First-principles data

formula  space group  system  expt.  theory  result
ordered Sn0.5Ge0.5Te  #31  -  -  LDA  DOS within ~0.4 eV of E_F 0.092 states/eV per atom
diamond cubic Sn  -  O(i) (q = 0) defect, supercell of 32 atoms  -  r2SCAN  DOS within ~0.4 eV of E_F 0.052 states/eV per atom
Be4PdZn  #216  Ni(Zn) defect, substitution level 1/4  -  TPSS  DOS within ~0.4 eV of E_F 0.181 states/eV per atom
Ti3Mo3C2P4  #164  Ti(i) (q = 0) defect, supercell of 48 atoms  -  r2SCAN+D3(BJ)-ATM  DOS within ~0.4 eV of E_F 0.394 states/eV per atom
Ti4C3N  R-3m  neutral N-on-C antisite (site 2 of 2), 32-atom cell  -  PBEsol  DOS within ~0.4 eV of E_F 0.255 states/eV per atom
Co2B  I4/mcm  -  ordered moment = 0.76 μB (tetragonal I4/mcm, for Co, magnetization)  PBEsol  DOS within ~0.4 eV of E_F 1.072 states/eV per atom; spin polarisation in the vicinity of the Fermi level -47.34 %; maximum site-projected spin moment 0.918 μB
ZrN  #139  -  -  vdW-DF-cx  DOS within ~0.4 eV of E_F 0.334 states/eV per atom
HfTaC2  #166  -  -  WC  DOS within ~0.4 eV of E_F 0.247 states/eV per atom
MoN  #194  V(Mo) (q = 0) defect (site 1 of 2), supercell of 32 atoms  -  RPBE  DOS within ~0.4 eV of E_F 0.410 states/eV per atom
AlB2-type ZrB2  -  -  -  r2SCAN  DOS within ~0.4 eV of E_F 0.089 states/eV per atom
In2GaAs2Sb  #156  Sn(In) defect (next to 4 As), x_Sn = 12.5%  -  r2SCAN  DOS within ~0.4 eV of E_F 0.121 states/eV per atom
MoReS2Te2  #44  N(S) defect (next to 2 Mo and 1 Re), substitution level 1/8  -  AM05  DOS within ~0.4 eV of E_F 0.429 states/eV per atom